NiPS3 (space group C2/m), on the r2SCAN+rVV10 structure by HISS => calculated minimum direct band gap 3.69 eV; vs experiment: band gap = 1.6 eV
alpha-SnSe (space group Pnma), on the r2SCAN+rVV10 structure by HSE06 with spin-orbit coupling => calculated minimum direct band gap 1.28 eV; vs experiment: smallest direct gap = 1.2 eV (orthorhombic, 300 K)
pseudobrookite MgTi2O5, on the r2SCAN structure by B3LYP => calculated minimum direct band gap 4.78 eV; vs experiment: band gap = 3.4 eV (pseudobrookite)
α-MnMoO4 (space group C2/m) by HSEsol => calculated minimum direct band gap 3.54 eV
rock-salt BaO, on the r2SCAN structure by G₀W₀@r²SCAN => calculated minimum direct band gap 3.84 eV; vs experiment: smallest direct gap = 3.98 eV (NaCl type, single crystal, 2 K, direct gap at X point)
K2Sn2S5 (space group C2/c), on the r2SCAN+rVV10 structure by G₀W₀@PBE => calculated minimum direct band gap 2.76 eV
KBaB5O9 (space group P21/c) by revPBE => calculated minimum direct band gap 5.08 eV
wurtzite ZnO (space group P6_3mc), on the r2SCAN structure by CAM-B3LYP => calculated minimum direct band gap 5.60 eV; vs experiment: band gap = 3.37 eV (wurtzite)